Calculated properties

HSE06 hybrid DFT predicts that Al4ZnSb4S (R3m) has a calculated energy gap of 1.1 eV. DD-r2SCANH predicts that Cs3KAg2Sb2 (Pm) has a calculated energy gap of 2.1 eV. CAM-B3LYP predicts that ScSiS3 (R-3) (cell parameters taken from ScSiSe3) has a calculated energy gap of 5.1 eV. HSE06 hybrid DFT predicts that BiCuAg (I4/mmm) (uniaxially strained by -2.4% along [100]) has a calculated energy gap of 0.0 eV. HSE06 hybrid DFT gives CmS2 (P21/m) (uniaxially strained by -0.8% along [001]) a calculated energy gap of 0.0 eV. HISS+SOC predicts that stannite ZnCu2GeSe4 (uniaxially strained by +3% along [110]) has a calculated energy gap of 1.2 eV. Experimentally, unstrained ZnCu2GeSe4 (phase not stated) has a band gap of 1.6 eV (direct). PBEsol+DMFT predicts that Nb2CaKO6 (Cmmm) (+4.5% [010]/[001] shear strain) has a calculated energy gap of 0.0 eV. r2SCAN+D3(BJ) gives C38H22 (P21/c) (1 GPa) a calculated energy gap of 1.3 eV. PBEsol+DMFT predicts that CoNbZrSi2 (I-4m2) has a calculated energy gap of 0.0 eV. r2SCAN meta-GGA gives Cr2MoVN4 (P-6m2) (-0.75% biaxial strain in the (0001) plane) a calculated energy gap of 0.0 eV. DFT-LDA gives SnGe3Te4 (Pmmm) (at 1 GPa) a calculated energy gap of 0.0 eV. MS1 predicts that Y3Se2 (R-3m) (on the lattice of In3Se2) has a calculated energy gap of 0.0 eV. HSE06+D3(BJ) predicts that Sn4S4SeTe3 (P3m1) has a calculated energy gap of 0.0 eV. HSE06 hybrid DFT predicts that Sn2PtS6 (P-3m1) has a calculated energy gap of 1.6 eV. r2SCAN+D3(BJ) gives Mo2Se3Te (P-1) (ordered P-1 structure with 46% unlike-atom pairs) a calculated energy gap of 0.0 eV. Experimentally, Mo2Se3Te (alloy, P63/mmc) has an optical gap of 1.42 eV (1 layer, photoluminescence peak). DFT-LDA predicts that a 2D sheet of SnS2 has a calculated energy gap of 1.5 eV.